Nb₃YS₆ (P6₃/mcm, No. 193) by r2SCAN meta-GGA (remark: without LO-TO splitting) -> maximum zone-center phonon frequency (no LO-TO splitting) 426 cm-1
Ta5S8 (P63/mmc) by r2SCAN meta-GGA (remark: without LO-TO splitting) -> maximum zone-center phonon frequency (no LO-TO splitting) 411 cm-1
GdLiP₄O₁₂ (C2/c, No. 15) by r2SCAN meta-GGA (remark: without LO-TO splitting) -> maximum zone-center phonon frequency (no LO-TO splitting) 1320 cm-1
fergusonite YNbO4 (C2/c) by r2SCAN meta-GGA (remark: without LO-TO splitting) -> maximum zone-center phonon frequency (no LO-TO splitting) 811 cm-1 [measured: highest zone-centre phonon 815 cm⁻¹ (M fergusonite (monoclinic), powder, Raman-active modes only, Raman spectroscopy)]
Pb₃O₃H₂I₂ (C2/m, No. 12) by r2SCAN meta-GGA (remark: without LO-TO splitting) -> maximum zone-center phonon frequency (no LO-TO splitting) 3778 cm-1
ordered Cd₀.₈Zn₀.₂S (R3m, No. 160) by r2SCAN meta-GGA (remark: without LO-TO splitting) -> maximum zone-center phonon frequency (no LO-TO splitting) 326 cm-1
NbLuSr₂O₆ (P2₁/c, No. 14) by r2SCAN meta-GGA (remark: without LO-TO splitting) -> maximum zone-center phonon frequency (no LO-TO splitting) 792 cm-1
Ti₃B₄ (Immm, No. 71) by r2SCAN meta-GGA (remark: without LO-TO splitting) -> maximum zone-center phonon frequency (no LO-TO splitting) 835 cm-1
LuLaO₃ (R3̄, No. 148) by r2SCAN meta-GGA (remark: without LO-TO splitting) -> maximum zone-center phonon frequency (no LO-TO splitting) 571 cm-1
WCuO₄ (P1̄, No. 2) by r2SCAN meta-GGA (remark: without LO-TO splitting) -> maximum zone-center phonon frequency (no LO-TO splitting) 954 cm-1 [measured: highest zone-centre phonon 905.9 cm⁻¹ (single crystal, Raman scattering)]
Cs5GeAs3 (Pnma) by r2SCAN+rVV10 (remark: without LO-TO splitting) -> maximum zone-center phonon frequency (no LO-TO splitting) 289 cm-1
Rh₃Fe₂CuS₈ (R3m, No. 160) by r2SCAN meta-GGA (remark: without LO-TO splitting) -> maximum zone-center phonon frequency (no LO-TO splitting) 409 cm-1
WSrF₅ (C2/c, No. 15) by r2SCAN+U (remark: without LO-TO splitting) -> maximum zone-center phonon frequency (no LO-TO splitting) 583 cm-1
Ba2ScAlO5 (Cm) by r2SCAN meta-GGA (remark: has imaginary modes; without LO-TO splitting) -> maximum zone-center phonon frequency (no LO-TO splitting) 823 cm-1
CuLa₂CsTeS₃ (Cmcm, No. 63) by r2SCAN+rVV10 (remark: without LO-TO splitting) -> maximum zone-center phonon frequency (no LO-TO splitting) 327 cm-1
BiMgSr₂P (Cmc2₁, No. 36) by r2SCAN+rVV10 (remark: without LO-TO splitting) -> maximum zone-center phonon frequency (no LO-TO splitting) 276 cm-1
La3SbN2 (Pmmn) by r2SCAN meta-GGA (remark: without LO-TO splitting) -> maximum zone-center phonon frequency (no LO-TO splitting) 510 cm-1
V₂NaKO₆ (C2/c, No. 15) by r2SCAN meta-GGA (remark: without LO-TO splitting) -> maximum zone-center phonon frequency (no LO-TO splitting) 989 cm-1
spodiosite-type Ca₂AsO₄Cl by r2SCAN meta-GGA (remark: without LO-TO splitting) -> maximum zone-center phonon frequency (no LO-TO splitting) 876 cm-1
MnBa₃Sb₂O₉ (C2/c, No. 15) by r2SCAN+U (remark: without LO-TO splitting) -> maximum zone-center phonon frequency (no LO-TO splitting) 730 cm-1
TaFeSr₂O₆ (P2₁/c, No. 14) by r2SCAN+U (remark: without LO-TO splitting) -> maximum zone-center phonon frequency (no LO-TO splitting) 838 cm-1
BiBaSbO₆ (P3̄1c, No. 163) by r2SCAN meta-GGA (remark: without LO-TO splitting) -> maximum zone-center phonon frequency (no LO-TO splitting) 640 cm-1
RbKN₂O₆ (C2/c, No. 15) by r2SCAN meta-GGA (remark: without LO-TO splitting) -> maximum zone-center phonon frequency (no LO-TO splitting) 1419 cm-1
SrCuTeO6 (P312) by r2SCAN meta-GGA (remark: without LO-TO splitting) -> maximum zone-center phonon frequency (no LO-TO splitting) 705 cm-1
U₃CaK₄O₁₂ (Im3̄m, No. 229) by r2SCAN meta-GGA (remark: has imaginary modes; without LO-TO splitting) -> maximum zone-center phonon frequency (no LO-TO splitting) 794 cm-1
Hf₃CeO₈ (P1̄, No. 2) by r2SCAN meta-GGA (remark: without LO-TO splitting) -> maximum zone-center phonon frequency (no LO-TO splitting) 733 cm-1
WHfCa₂O₆ (P2₁/c, No. 14) by r2SCAN+U (remark: without LO-TO splitting) -> maximum zone-center phonon frequency (no LO-TO splitting) 797 cm-1
PbCo2(HPO4)(PO4)(OH)·H2O (P21/m) by r2SCAN+U (remark: has imaginary modes; without LO-TO splitting) -> maximum zone-center phonon frequency (no LO-TO splitting) 3795 cm-1
Ca₂Ba₂P₂Se (I4/mmm, No. 139) by r2SCAN+rVV10 (remark: has imaginary modes; without LO-TO splitting) -> maximum zone-center phonon frequency (no LO-TO splitting) 394 cm-1
beta-K2SO4-type Cs₂SeO₄ by r2SCAN meta-GGA (remark: without LO-TO splitting) -> maximum zone-center phonon frequency (no LO-TO splitting) 878 cm-1
CrBON (Pmc21) by r2SCAN meta-GGA (remark: without LO-TO splitting) -> maximum zone-center phonon frequency (no LO-TO splitting) 1074 cm-1
Mn4SiO7 (P63) by r2SCAN+U (remark: without LO-TO splitting) -> maximum zone-center phonon frequency (no LO-TO splitting) 938 cm-1